Computed values

AlPO4 (P21), (001) surface, 9.0 Å film
functional: HSE06@PBE
CBM depth below vacuum: 3.63 eV

As2 O9 Si3 (P6_3/m, No. 176), freestanding sheet, 2L
functional: DFT-LDA
CBM depth below vacuum: 1.61 eV

PtNi3 (C2/c), (001) surface, 3.7 Å film
functional: GGA-PBE
DOS within ~0.2 eV of EF: 1.682 states/eV per atom
spin polarization ratio near the Fermi energy: -76.47 %
largest local spin magnetic moment μ_spin: 0.880 μ_B

1T-TiSe2
functional: PBE+D3(BJ)
mean atomic volume: 20.5 Å^3/atom
measured: volume = 21.80 Å³/atom (diffraction)

ZrTi2N3 (Immm), (010) surface, 8.7 Å film
functional: r2SCAN meta-GGA
DOS within ~0.2 eV of EF: 0.450 states/eV per atom

ordered Ga0.875Al0.125As (Pm, No. 6)
functional: HSE06@PBE
calculated maximum gap around the Fermi energy: 1.326 eV
calculated occupied-unoccupied gap: 1.326 eV

FeB-type TiSi (Pnma), (010) surface, 9.1 Å film
functional: PET-OMat-S (machine-learned potential)
E_surf: 1.86 J/m2

RbAuBr3 (C2/m), (010) surface, 14.9 Å film
functional: GGA-PBE
CBM depth below vacuum: 5.46 eV